formula	symmetry	system	observed	method	remark	calculated band gap [eV]
AsBa$_2$SbZn	Cmc2$_1$	-	-	r2SCAN	-	0.29
C$_{20}$H$_{14}$N$_2$S$_6$	P2$_1$/c	at 4.5 GPa	-	r2SCAN+D3(BJ)-ATM	doubtful: the cell isn't fully relaxed	0.59
Ag$_2$As$_4$Sr$_3$Zn$_2$	P$\bar{3}$m1	on the lattice of Sr3Ag2Zn2P4	-	M06-SX	-	0.00
Cd$_2$ClSb	R3m	-	-	HSEsol	-	0.00
Cu$_2$FeIr$_9$	P4/mmm	-	-	SOGGA	-	0.00
CdHg$_2$Se$_2$Te$_3$Zn$_2$	P1	Cm order with 54% unlike pairs	-	vdW-DF3-opt1	-	0.00
ordered Rh$_5$Sn$_{0.5}$Ge$_{2.5}$	Pm	+1.5% biaxial strain in the (001) plane	-	HSE06	-	0.00
Ni$_3$Se$_4$	C2/m	on the lattice of Pd3Se4	unstrained Ni3Se4 (C2/m): band gap 0 eV (metallic, no gap)	PBEsol	-	0.00